Computed values

AlB2-type MnB₂ by r²SCAN, Reuss's bound at 300 K -> bulk modulus in the Reuss approximation at T = 300 K from the r2SCAN meta-GGA 173.6 GPa; vs measured: bulk modulus 169.9 GPa (powder, X-ray diffraction in a diamond anvil cell)
chalcopyrite-type LiPN₂ by r²SCAN, Reuss's bound at 300 K -> bulk modulus in the Reuss approximation at T = 300 K from the r2SCAN meta-GGA 137.5 GPa
Sc6Fe16Ga7 (Fm-3m) by r²SCAN, Reuss's bound at 300 K -> bulk modulus in the Reuss approximation at T = 300 K from the r2SCAN meta-GGA 109.3 GPa
CaAl4As4 (P-3m1) by r²SCAN, Reuss's bound at 300 K -> bulk modulus in the Reuss approximation at T = 300 K from the r2SCAN meta-GGA 65.5 GPa